DFT results

CaNb$_2$O$_4$ [Cmm2], temperature: 1200; PET-MAD, by classical dynamics at 300 K; α$_L$(300 K) from MD with a universal MLIP: 7.8 10⁻⁶/K
ThMnSi [Pnma]; SCAN; mean atomic volume: 20.2 Å³/atom
NiTi$_{11}$O$_{24}$ [Pmma]; r2SCAN+U; ΔH$_f$: -3.06 eV/atom
In$_2$GeS$_2$ [P-3m1]; hybrid DFT (HSE06); calculated energy gap: 1.02 eV
NaSrLaW$_3$O$_{12}$ [I-4], ion: Mn2+; a hybrid's calculation of manganese's light (HSE06 ΔSCF on r2SCAN+U's structure, scaled to measurement); emission energy E$_{em}$ of Mn²⁺: 2.29 eV
ordered W$_{0.25}$Mo$_{0.75}$ [Fm-3m]; DFT (r2SCAN); ΔH$_f$: 0.00 eV/atom
MnMoN$_2$ [Pbcm]; DFT (r2SCAN); largest site-resolved magnetic moment: 3.81 μ_B; J$_s$: 0.00 T; E(lowest non-FM order) − E(FM): -307 meV per magnetic atom
Cr2B3 [Cmcm]; DFT (r2SCAN); mean atomic volume: 8.0 Å³/atom; vs expt.: volume = 8.10 Å³/atom (diffraction)